r²SCAN predicts that NaAg3ZrSe4 (P-43m) ((111) plane strained biaxially by -2%) (remark: without LO-TO splitting) has a maximum zone-center phonon frequency (no LO-TO splitting) of 272 cm^-1.
r²SCAN gives CrGeSTe (R-3m) (remark: doubtful: it relaxed to a cell whose proportions differ from the given one's by over 8%; without LO-TO splitting) a maximum zone-center phonon frequency (no LO-TO splitting) of 262 cm^-1.
r²SCAN predicts that Pt5Ga (P2/m) has a near-Fermi-level density of states (DOS, window half-width ≈ 0.4 eV) of 0.764 states/eV per atom and a highest Γ-point phonon frequency of the simulation cell of 205.7 cm^-1.
LAK predicts that Mg5SSeTe3 (R3m) (remark: doubtful: it includes the strain energy of another functional's geometry) has a ΔEf of -1.1 eV per atom.
In experiments on CdTe (F-43m), the volume is 34.01 Å³/atom (diffraction). AFQMC gives zinc-blende CdTe (F-43m) a V/N of 34 Å³ per atom.
r²SCAN predicts that HfPtCuZn (F-43m) (remark: without LO-TO splitting) has a maximum zone-center phonon frequency (no LO-TO splitting) of 166 cm^-1.
r²SCAN gives TaPtAl (F-43m) a calculated band-gap energy of 0.8 eV.
rev-vdW-DF2 predicts that Ca2PdAl3 (R-3m) has a near-Fermi-level density of states (DOS, window half-width ≈ 0.2 eV) of 0.493 states/eV per atom.